Simulation summary

We ran HISS on CoAgCu4 (No. 99) and found that its calculated band gap E_g is 0.00 eV.
When Hf3TiC2N2 (No. 12) is calculated with rev-vdW-DF2, the density of states within about 0.4 eV of the Fermi energy is 0.266 states/eV per atom.
We ran r2SCAN+SOC on the (100) surface of BaPtGe3 (I4mm) (6.8 Å film) (remark: doubtful: it includes the strain energy of another functional's geometry) and found that its surface energy per unit area is 0.79 J m-2.
When the point defect Sr_i^0 in Sr2IrNi (No. 160) (28-atom cell, from the pure elements) is calculated with SevenNet-l3i5 (machine-learned potential), the defect formation energy is 1.36 eV.
We ran r²SCAN on the MgLaPd4In2 (11-20) surface (No. 166) (4.5 Å film) and found that its average nearest-neighbor distance is 2.675 Å, its film thickness measured between the outermost atomic centers is 3.059 Å and its shortest interatomic distance is 2.576 Å.
When the point defect Al_Ga in Y2GaTe (No. 15) (1 in 10) is calculated with SOGGA, the density of states within about 0.4 eV of the Fermi energy is 0.611 states/eV per atom.
When the point defect V_Ni^0 (site 3 of 4) in Y3Ni8Ag (No. 8) (36-atom cell) is calculated with r²SCAN, the density of states within about 0.4 eV of the Fermi energy is 0.790 states/eV per atom.
When the (010) surface of K2CdO2 (Pbcn) (9.2 Å film) is calculated with LDA, the surface energy per unit area is 0.73 J m-2.
We ran r²SCAN on the (11-20) surface of In3Te (R-3m) (6.2 Å film) and found that its average nearest-neighbor distance is 3.015 Å, its film thickness measured between the outermost atomic centers is 4.579 Å and its shortest interatomic distance is 2.981 Å.
When the V4N3 (100) surface (No. 139) (4.0 Å film) is calculated with GGA-PBEsol, the surface energy per unit area is 1.46 J m-2.
When the point defect V_Ti^0 (next to 6 C) in Ti4C3O (No. 166) (32-atom cell) is calculated with mBEEF, the density of states within about 0.4 eV of the Fermi energy is 0.200 states/eV per atom.
We ran OFR2 on In6CPN (No. 2) and found that its calculated band gap E_g is 0.00 eV.
We ran HSE06 on the IrCu3 (11-20) surface (No. 166) (5.2 Å film) (remark: doubtful) and found that its density of states within about 0.2 eV of the Fermi energy is 0.413 states/eV per atom.
When Ti substituting for Sc in Y5Sc4In4 (P-1) (1 in 8) is calculated with GGA-PBEsol, the substitutional energy is 0.55 eV.
When a neutral C interstitial in GeSi7C2 (R3m) (30-atom cell, from the pure elements) is calculated with rev-vdW-DF2 (remark: doubtful: it includes the strain energy of another functional's geometry), the defect formation energy is 2.26 eV.
When the (10-10) surface of CsMnBr3 (P63/mmc) (13.1 Å film) is calculated with HSE06 (remark: not the ground state), the EA is 1.91 eV.
When Li2AlGaTe2Se2 (No. 1) is calculated with PET-OMat-S (machine-learned potential), the compression modulus is 31 GPa.
We ran rev-vdW-DF2 on the point defect V_Te^0 (site 3 of 6) in Cd8SSeTe6 (No. 160) (48-atom cell, from the pure elements) (remark: doubtful: it includes the strain energy of another functional's geometry) and found that its defect formation energy is 2.01 eV.
We ran LDA on a (001) slab of thallium monochloride (TlCl) (No. 225) (12.7 Å film) and found that its calculated minimum direct band gap is 2.852 eV. Measurements on bulk TlCl (CsCl structure, Pm-3m) find a smallest direct gap of 3.41 eV (4.2 K, X6+ to X6-).
We ran r²SCAN on the point defect Ca_Sr in SrMg5 (No. 191) (1 in 12) and found that its lattice parameter a is 6.193 Å, its lattice parameter c is 5.017 Å, its average bond length at the dopant site (18 nearest neighbors) is 3.823 Å and its ΔV/V (per-atom volumes) is -0.391 %.
We ran r2SCAN+rVV10 on the Pb4SnSe2Te3 (010) surface (No. 44) (6.3 Å film) and found that its calculated minimum direct band gap is 1.246 eV.
When the point defect V_Mg^0 in ordered Ba2.5Sr2.5Mg (No. 12) (36-atom cell, from the pure elements) is calculated with HSE06 (remark: doubtful: it includes the strain energy of another functional's geometry), the defect formation energy is 0.58 eV.
We ran HSE06 on the (001) surface of AgZn4 (C2/m) (16.5 Å film) (remark: doubtful: it includes the strain energy of another functional's geometry) and found that its surface energy per unit area is 0.87 J m-2.
When CaCu2Si (No. 166) is calculated with PET-OMat-S (machine-learned potential), the lowest zone-center optical phonon frequency (negative if imaginary) is 118.5 cm-1.
When the point defect Hf_Zr in double perovskite MgLa2ZrO6 (1 in 4) is calculated with RS-DDH, the calculated widest gap in the density of states around E_F is 6.548 eV and the calculated energy gap between occupied and unoccupied states is 6.548 eV.
We ran optPBE-vdW on a neutral P vacancy (site 1 of 3) in InGa6P3Sb4 (Cm) (42-atom cell, from the pure elements) (remark: doubtful: it includes the strain energy of another functional's geometry) and found that its defect formation energy is 2.25 eV.
When Ti16Cu2Ag9 (No. 42) (middle pair) is calculated with r²SCAN, the minimum Cu–Cu separation is 3.987 Å.
We ran rVV10 on HfTa2Te6 (C2/m) and found that its compression modulus is 34 GPa.
When Mo2Rh12SnGe (No. 139) is calculated with optB86b-vdW, the density of states within about 0.4 eV of the Fermi energy is 0.737 states/eV per atom.
When the point defect P_As (next to 4 Y and 2 Zr) in Y3ZrAs4 (No. 65) (1 in 16) is calculated with r²SCAN, the substitutional energy is -0.15 eV.
We ran r2SCAN+rVV10 on the point defect Ir_Ni in wolframite-type nickel(II) molybdate (1 in 4) (remark: not the ground state) and found that its calculated widest gap in the density of states around E_F is 0.401 eV and its calculated energy gap between occupied and unoccupied states is 0.000 eV. Experiment gives undoped NiMoO4 (P2/c) a band gap of 1.7 eV (polycrystal, 295 K, optical reflectance edge).
When a two-dimensional crystal of YHBrI (No. 186) (2 layers) is calculated with HISS (remark: doubtful), the EA is 2.29 eV.